Simulation summary

Compound & Symmetry & Case & measured & Functional & Remark & Result \\
\hline
alpha-tungsten carbide & - & S on the C site, 1-in-18 replacement & - & r2SCAN+D3(BJ)+SOC & doubtful: it includes the strain energy of another functional's geometry & energy of substitution 0.7 eV \\
chalcopyrite copper indium sulfide & I$\bar{4}$2d, no. 122 & P on the In site, 1-in-8 replacement & undoped CuInS2 (chalcopyrite, I-42d): band gap = 1.55 eV (single crystal, optical absorption) & HSEsol & - & calculated widest gap in the density of states around E$_{F}$ 0.998 eV; calculated HOMO-LUMO gap 0.998 eV \\
Cs$_{2}$NiCl$_{5}$ & I4mm, no. 107 & - & - & HSE & - & calculated E$_{g}$ 1.8 eV \\
FeP4 & C2221 & - & FeP4 (monoclinic, P21/c): band gap = 0.32 eV (300 K, thermal gap, twice the resistivity activation energy, resistivity vs temperature) & HISS & - & calculated E$_{g}$ 2.2 eV \\